Calculated properties

Th2AsO3 [C2/m] / HSE06 / calculated smallest direct band-gap energy Eg,dir: 1.63 eV
alpha-germanium monosulfide / PBEsol / calculated smallest direct band-gap energy Eg,dir: 1.07 eV [expt.: smallest direct gap 1.6 eV (single crystal, room-temperature absorption)]
inverse spinel magnesium gallate [Imma] / HSE06 / calculated smallest direct band-gap energy Eg,dir: 4.55 eV / ρ_calc: 5.35 g/cm^3 / energy relative to competing phases: 6 meV/atom [expt.: MgGa2O4 (spinel, Fd-3m): density 5.317 g/cm³ (single crystal, X-ray density)]
lithium hydroxide [P4/nmm] / HSE06 / calculated smallest direct band-gap energy Eg,dir: 6.13 eV
AuBiBaO2 [Cmcm] / HSE06 / calculated smallest direct band-gap energy Eg,dir: 2.33 eV
Sr3Cd3Sb4 [I-43d] / HSE06 / calculated smallest direct band-gap energy Eg,dir: 1.20 eV / calculated band-gap energy (incl. SOC): 0.84 eV
TlBAs2 [I-42d] / HSE06 / calculated smallest direct band-gap energy Eg,dir: 0.63 eV
Ti2BiKO6 [Pmc21] / PBEsol / calculated smallest direct band-gap energy Eg,dir: 2.60 eV [expt.: K0.5Bi0.5TiO3 (alloy, P4mm): optical gap 3.01 eV (ceramic, direct-gap Tauc plot, UV-visible Tauc plot)]
Sn2KCsP2 [P63/mmc] / HSE06 / calculated smallest direct band-gap energy Eg,dir: 0.99 eV
CuNH2 [Cmcm] / HSE06 / calculated smallest direct band-gap energy Eg,dir: 3.58 eV
RbCO2Cl [C2/m] / HSE06 / calculated smallest direct band-gap energy Eg,dir: 5.47 eV / ρ_calc: 1.97 g/cm^3 / energy relative to competing phases: 36 meV/atom
LuOBr [P4/nmm] / HSE06 / calculated smallest direct band-gap energy Eg,dir: 5.48 eV
CuAgI2 [Pccm] / HSE06 / calculated smallest direct band-gap energy Eg,dir: 2.51 eV
Suzuki-type MgLi6Br8 [Fm-3m] / HSE06 / calculated smallest direct band-gap energy Eg,dir: 5.96 eV
TlLaSnTe3 [Imm2] / HSE06 / calculated smallest direct band-gap energy Eg,dir: 1.16 eV
SbSeBr [Pnma] / HSE06 / calculated smallest direct band-gap energy Eg,dir: 2.15 eV
CsSbSe2 [P21/c] / HSE06 / calculated smallest direct band-gap energy Eg,dir: 1.97 eV
TiMgSb2O6 [R3m] / HSE06 / calculated smallest direct band-gap energy Eg,dir: 4.22 eV / calculated band-gap energy (incl. SOC): 4.08 eV
V5Rb3O14 [P31m] / HSE06 / calculated smallest direct band-gap energy Eg,dir: 3.59 eV
BiSrO2Cl [Cmcm] / HSE06 / calculated smallest direct band-gap energy Eg,dir: 4.58 eV / ρ_calc: 5.98 g/cm^3 / energy relative to competing phases: 7 meV/atom [expt.: band gap 3.5 eV (powder)]
BiPbCsS3 [P21/m] / HSE06 / calculated smallest direct band-gap energy Eg,dir: 1.81 eV / calculated band-gap energy (incl. SOC): 1.11 eV
TcBa2NaH6 [Fm-3m] / r2SCAN / calculated smallest direct band-gap energy Eg,dir: 1.56 eV
ZnIn2S4 [P3m1] / HSE06 / calculated smallest direct band-gap energy Eg,dir: 1.07 eV [expt.: ZnIn2S4 (hexagonal, P63mc): band gap 2.4 eV (powder, UV-vis diffuse reflectance)]
zinc nitride fluoride [Pna21] / HSE06 / calculated smallest direct band-gap energy Eg,dir: 2.52 eV